DFT results

r²SCAN run on MoPO4 [Cmcm] finished: largest atomic moment = 1.64 μB, magnetisation = 0.00 T, lead of parallel spins over the best other order = -85 meV per magnetic atom
r2SCAN+rVV10 run on Cr2OSe2 [I4/mmm] finished: largest atomic moment = 2.32 μB, magnetisation = 0.00 T, lead of parallel spins over the best other order = -265 meV per magnetic atom
r²SCAN run on LaBeSi [P63/mmc] finished: largest atomic moment = 0.17 μB, magnetisation = 0.11 T, size of the spin polarisation at Fermi level = 32 %, lead of parallel spins over the best other order = 15.2 meV per magnetic atom
GGA-PBE run on Na3Gd3Se2S4 [P-3m1, No. 164] finished: largest atomic moment = 6.89 μB, magnetisation = 0.00 T, lead of parallel spins over the best other order = -5 meV per magnetic atom
r²SCAN run on CsCuF5 [P4/mmm, No. 123] finished: largest atomic moment = 0.37 μB, magnetisation = 0.00 T, lead of parallel spins over the best other order = -27 meV per magnetic atom
r²SCAN run on TaMnBe [Cmcm, No. 63] finished: largest atomic moment = 2.44 μB, magnetisation = 0.00 T, size of the spin polarisation at Fermi level = 0.0 %, lead of parallel spins over the best other order = -175 meV per magnetic atom
r²SCAN run on TiFeH4 [Cmcm] finished: largest atomic moment = 0.90 μB, magnetisation = 0.60 T, size of the spin polarisation at Fermi level = 100 %, lead of parallel spins over the best other order = 19.3 meV per magnetic atom
r2SCAN+U run on Ce2UO6 [Immm, No. 71] (remark: the magnetic order is undecided) finished: largest atomic moment = 0.92 μB, magnetisation = 0.19 T, size of the spin polarisation at Fermi level = 100 %, lead of parallel spins over the best other order = 3 meV per magnetic atom
r2SCAN+rVV10 run on Fe3Te [P4/nmm, No. 129] (remark: the magnetic order is undecided) finished: largest atomic moment = 2.92 μB, magnetisation = 1.37 T, size of the spin polarisation at Fermi level = 47 %, lead of parallel spins over the best other order = 2 meV per magnetic atom
r2SCAN+U run on NaLaFeNbO6 [P21, No. 4] finished: largest atomic moment = 3.99 μB, magnetisation = 0.00 T, lead of parallel spins over the best other order = -16 meV per magnetic atom
r²SCAN run on GaNbTe [I4/mmm, No. 139] finished: largest atomic moment = 0.10 μB, magnetisation = 0.02 T, size of the spin polarisation at Fermi level = 30 %
r²SCAN run on rosiaite-type MnSb2O6 finished: largest atomic moment = 4.32 μB, magnetisation = 0.00 T, lead of parallel spins over the best other order = -5 meV per magnetic atom [measured: saturation moment per atom 0.5444 μB (powder, in a saturating field, 2.4 K, pulsed-field magnetisation up to 25 T); MnSb2O6 (P321): ordered moment 4.6 μB (for Mn, at 2.6 K, by neutron diffraction, on a powder)]
r2SCAN+U run on NbMoO2F4 [P-1, No. 2] finished: largest atomic moment = 1.75 μB, magnetisation = 0.00 T, lead of parallel spins over the best other order = -13.3 meV per magnetic atom
r²SCAN run on CeIrB [P212121, No. 19] finished: largest atomic moment = 0.60 μB, size of the spin polarisation at Fermi level = 38 %
r2SCAN+rVV10 run on ordered CrBr0.5Cl2.5 [Cm, No. 8] (remark: the magnetic order is undecided) finished: largest atomic moment = 2.71 μB, magnetisation = 0.38 T, lead of parallel spins over the best other order = 0.0 meV per magnetic atom
r²SCAN run on Bi2RuOsO8 [P-1, No. 2] finished: largest atomic moment = 1.23 μB, magnetisation = 0.00 T, size of the spin polarisation at Fermi level = 100 %
r2SCAN+U run on Cs2InCrCl6 [Fm-3m, No. 225] finished: largest atomic moment = 2.88 μB, magnetisation = 0.00 T, lead of parallel spins over the best other order = -19 meV per magnetic atom
r²SCAN run on NaBiCu2O4 [Fmm2, No. 42] finished: largest atomic moment = 0.48 μB, magnetisation = 0.00 T, size of the spin polarisation at Fermi level = 0.0 %, lead of parallel spins over the best other order = -44 meV per magnetic atom
r2SCAN+U run on BaMnSi2O6 [C2/c, No. 15] finished: largest atomic moment = 4.25 μB, magnetisation = 0.00 T, lead of parallel spins over the best other order = -2 meV per magnetic atom
r²SCAN run on UOsSi [P63/mmc] finished: largest atomic moment = 1.72 μB, magnetisation = 0.00 T, size of the spin polarisation at Fermi level = 0.0 %, lead of parallel spins over the best other order = -71 meV per magnetic atom
r²SCAN run on CrTh2VS6 [P21/m, No. 11] finished: largest atomic moment = 3.28 μB, magnetisation = 0.00 T, lead of parallel spins over the best other order = -31.2 meV per magnetic atom
r²SCAN run on FeNiBe2 [I4/mmm, No. 139] finished: largest atomic moment = 2.33 μB, size of the spin polarisation at Fermi level = 7 %
r²SCAN run on WFe4Al3 [Im-3m, No. 229] (remark: the magnetic order is undecided) finished: largest atomic moment = 0.21 μB, magnetisation = 0.10 T, size of the spin polarisation at Fermi level = 61 %, lead of parallel spins over the best other order = 0.0 meV per magnetic atom
r2SCAN+U run on FrFeSn2O6 [P2/c, No. 13] (remark: the magnetic order is undecided) finished: largest atomic moment = 4.01 μB, magnetisation = 0.31 T, lead of parallel spins over the best other order = -0.2 meV per magnetic atom
GGA-PBE run on Gd2Be2O4Te [C222, No. 21] finished: largest atomic moment = 6.78 μB, magnetisation = 0.00 T, lead of parallel spins over the best other order = -4 meV per magnetic atom
r²SCAN run on Cu2CrO5 [I41/a, No. 88] finished: largest atomic moment = 0.57 μB, magnetisation = 0.00 T, lead of parallel spins over the best other order = -19 meV per magnetic atom
GGA-PBE run on Li5Cu2O4(O2)4 [P2/m, No. 10] finished: largest atomic moment = 0.50 μB, magnetisation = 0.29 T, size of the spin polarisation at Fermi level = 97 %, lead of parallel spins over the best other order = 15 meV per magnetic atom
r²SCAN run on LaMnSi2 [Cmcm, No. 63] finished: largest atomic moment = 3.50 μB, magnetisation = 0.00 T, size of the spin polarisation at Fermi level = 0.0 %, lead of parallel spins over the best other order = -81 meV per magnetic atom [measured: ordered moment 2.07 μB (TbFeSi2 type, for Mn, neutron diffraction), net moment 0.45 μB/atom (extrapolated to infinite field, at 4.2 K, by magnetic measurements, on a polycrystal)]
r²SCAN run on Ba2TaMoO6 [Cmcm, No. 63] finished: largest atomic moment = 1.34 μB, magnetisation = 0.00 T
r²SCAN run on MnAs [F-43m, No. 216] finished: largest atomic moment = 3.93 μB, magnetisation = 1.00 T, size of the spin polarisation at Fermi level = 100 %, lead of parallel spins over the best other order = 65 meV per magnetic atom [measured: MnAs (NiAs type, P63/mmc): ordered moment 3.5 μB (powder, for Mn, 130 K, magnetic form factor extrapolated to zero scattering vector, neutron diffraction); MnAs (hexagonal, P63/mmc): saturation magnetisation 0.842 T]
r2SCAN+U run on Cs7Co2O6(O2)2 [Cm, No. 8] finished: largest atomic moment = 2.90 μB, magnetisation = 0.00 T, lead of parallel spins over the best other order = -21 meV per magnetic atom
r2SCAN+rVV10 run on VOF [P21/c, No. 14] finished: largest atomic moment = 1.52 μB, magnetisation = 0.00 T, lead of parallel spins over the best other order = -19 meV per magnetic atom